Computed values

DFT (PBEsol) gives ZnCu2Cd3O6 (#5) a magnetic moment per atom of 0.14 μ_B/atom.

SCAN+rVV10 gives B2 CuPd a heat of formation of -0.13 eV/atom. Experiment gives it a formation enthalpy of -25.3 kJ/mol.

MACE-MPA-0 (machine-learned potential) predicts that AlV3 (#223) (uniaxial ε_[110] = +1.5%, ε_⊥ = 0) (remark: doubtful: the cells may differ in a second way, such as a distortion that only some of them made, so their differences needn't come from the stated change; without LO-TO splitting) has a highest Γ-point phonon frequency of 292 cm⁻¹.

hybrid DFT (HSE06) predicts that ZnSiO3 ilmenite has a heat of formation of -2.26 eV/atom. Experiment gives ZnSiO3 (phase not stated) a formation enthalpy of -1232 kJ/mol, or -2.554 eV/atom (298 K).

DFT (r2SCAN) predicts that PtIr5 (#65) (+2% biaxial (001) strain at constant perpendicular cell length) has a lowest q = 0 optical phonon frequency ν_opt (minus sign if imaginary) of 88.93 cm⁻¹.

vdW-DF-C09 gives Cu2Ta (#139) a lowest q = 0 optical phonon frequency ν_opt (minus sign if imaginary) of 144.7 cm⁻¹.

hybrid DFT (HSE06) predicts that CaSn2Sb (P4/mmm) (-4.5% biaxial strain in the (001) plane) has a volume of 26.1 Å3/atom.

MACE-MPA-0 (machine-learned potential) gives TaVCr4Ga2 (I4/mmm) a heat of formation of -0.02 eV/atom.

DFT (r2SCAN) gives InTi3 (#139) a volumetric mass density of 5.961 g/cm³, a ⟨d_NN⟩ of 2.865 Å, an a-axis lattice constant of 4.052 Å, a lattice parameter c of 8.771 Å and a minimum distance from In to any other atom of 2.865 Å.

DFT (r2SCAN) gives AlScY2O6 (#148) (keeping the La2ScAlO6 lattice) a ⟨d_NN⟩ of 2.030 Å and a mean distance d_avg of the 3 nearest atoms from the Y site of 2.260 Å.

hybrid DFT (HSE06) predicts that ZnSrS2O8 (#164) (remark: without LO-TO splitting) has a highest Γ-point phonon frequency of 1227 cm⁻¹.

HSE12 predicts that Ga2BAs3 (#119) (+3% biaxial strain parallel to (001)) has a calculated band-gap energy of 1.41 eV.